Crystal	Symmetry	System	Functional	Result	measured
SrPbH2O2ClBr	P3m1	+1.6% axial strain in the [11-20] direction	MS1	volume 20.0 Å³/atom	-
CeNi	Cmcm	-	optB86b-vdW	formation energy -0.29 eV/atom	formation enthalpy = -60.6 kJ/mol (powder, high-temperature direct synthesis calorimetry)